formula	symmetry	case	functional	remark	result	measured
V2Se	P4/nmm, no. 129	on the lattice of V2Te	vdW-DF3-opt1	without LO-TO splitting	highest-frequency Γ mode without LO–TO splitting 320 cm^-1	-
HfTiNS	R3m, no. 160	-	optB88-vdW	-	ρ_0λ within the basal plane 10.18 10⁻¹⁶ Ω m²; ρλ figure of merit for c-axis transport 8.553 10⁻¹⁶ Ω m²	-
Zr4CN3	Amm2, no. 38	-	r2SCAN meta-GGA	-	electronic DOS in a window of about ±0.2 eV centered on the Fermi energy 0.605 states/eV per atom	-
Pt7Al	Fm-3m, no. 225	-	GFN1-xTB (tight binding)	without LO-TO splitting	highest-frequency Γ mode without LO–TO splitting 222 cm^-1	-
AuNi5	Cmmm, no. 65	-	DFT-LDA	-	electronic DOS in a window of about ±0.4 eV centered on the Fermi energy 1.593 states/eV per atom; degree of spin polarisation around E_F -56.27 %; maximum local spin moment 0.547 Bohr magnetons	-
BiCuO2	P63/mmc, no. 194	-	DFT (PBEsol)	doubtful: the gap is so narrow that the bands may be inverted	hole conductivity effective mass (directional harmonic mean) 1.550 m_0	-
ZrTaV2Ge2	P4mm	-	r2SCAN meta-GGA	-	enthalpy of formation -0.59 eV atom⁻¹	-
ordered Cs0.5Rb0.5S	Imm2, no. 44	-	rMS-RPBEl	doubtful	hole conductivity effective mass (directional harmonic mean) 3.237 m_0	-
Mg2ZnO3	Immm, no. 71	-	HSE12s	-	calculated lowest direct band-gap energy E_dir 3.468 eV	-
Y2NiZnSi2	Pmm2, no. 25	at 2.5 GPa	HSEsol	-	calculated E_g 0.00 eV	-
Ti2NbCuAl4	Pmmm, no. 47	-	SevenNet-0 (machine-learned potential)	-	lowest ω_opt(Γ) (< 0 if imaginary) 81.37 cm^-1	-
BeZn2Se3	Imm2, no. 44	on the lattice of BeZn2S3	HSE06+BSE	-	real part of the complex refractive index at 589 nm with excitonic effects 2.762	unstrained BeZn2Se3 (alloy, F-43m): refractive index 2.4187 (ellipsometry in the visible)
YScGe2	Amm2, no. 38	-	MACE-MPA-0 (machine-learned potential)	without LO-TO splitting	highest-frequency Γ mode without LO–TO splitting 213 cm^-1	-
Ga4NP3	R3m, no. 160	-	GFN1-xTB (tight binding)	without LO-TO splitting	highest-frequency Γ mode without LO–TO splitting 430 cm^-1	-
Sn3GeS4	Pm	-	r2SCAN+rVV10	-	atomic volume 23.7 Å³/atom	-
SiNbC2	I41/amd, no. 141	-	r2SCAN meta-GGA	-	calculated density 5.995 g cm⁻³; ⟨d_NN⟩ 1.994 angstrom; unit cell dimension a 4.389 angstrom; cell length c 8.339 angstrom; ⟨d_NN⟩ (Si site, 6-fold coordination) 2.109 angstrom	-